PBE run on Sr2HfSnO6 (P4/mmm), at 10 GPa finished: hole mass (harmonic mean over directions) = 1.209 m_e
PBEsol run on LiAgCl2 (P4/mmm) finished: lowest optical phonon at the zone centre (negative if imaginary) = 50.88 cm⁻¹
PBE run on orthorhombic GeSi2N4 (Imma), -1.6% equibiaxial strain in (001) finished: longest distance from N to its first shell of neighbours = 2.007 Å, strain normal to the (001) plane = 1.178 %
PBE run on tetragonal TaNbC2 (P4/mmm), +1.5% equibiaxial strain in (110), other strain components zero finished: density of states within about 0.2 eV of the Fermi level = 0.339 states/eV per atom, mean Fermi velocity = 8.556 10⁵ m/s
r2SCAN run on cubic AgCu2Al (F-43m) finished: calculated band gap = 0.0 eV
PBE run on zinc-blende InP (F-43m), +2.4% equibiaxial strain in (001) finished: mean electron effective mass = 0.04 electron masses [experiment: unstrained InP (zincblende, F-43m): electron mass 0.075 m_e (298 K)]
PBEsol run on Hf2Rh (I4/mcm) (remark: without LO-TO splitting) finished: highest zone-center phonon frequency = 223 cm⁻¹
HSE06@PBE run on hexagonal Hf3Si3N8 (P-6) finished: calculated smallest direct gap = 3.568 eV
LAK run on trigonal InAlPAs (P3m1) finished: volume = 25 Å³ per atom
r2SCAN run on rhombohedral Ga4Br7 (R-3m), -0.75% equibiaxial strain in (0001) finished: mean electron effective mass = 0.57 electron masses
PBE+U run on orthorhombic KSrCrO3 (Cmce) finished: volume = 17 Å³ per atom
PBEsol run on monoclinic MgSiO3 (Cm) (remark: doubtful) finished: hole mass (harmonic mean over directions) = 1.574 m_e
MEAM (force field) run on cubic SiC7 (P-43m) finished: lowest optical phonon at the zone centre (negative if imaginary) = 543.2 cm⁻¹
PBE run on hexagonal LaCrGe3 (P63/mmc) finished: net magnetic moment = 0.3 μB per atom [experiment: saturation moment per atom 0.25 μB (hexagonal)]
GFN1-xTB (tight binding) run on rock-salt SiC (Fm-3m) finished: volume = 9 Å³ per atom [experiment: SiC (R3m): volume 10.33 Å³/atom (diffraction)]
PBEsol run on orthorhombic Co3NiSi8 (Pmmm) finished: density of states within about 0.4 eV of the Fermi level = 0.277 states/eV per atom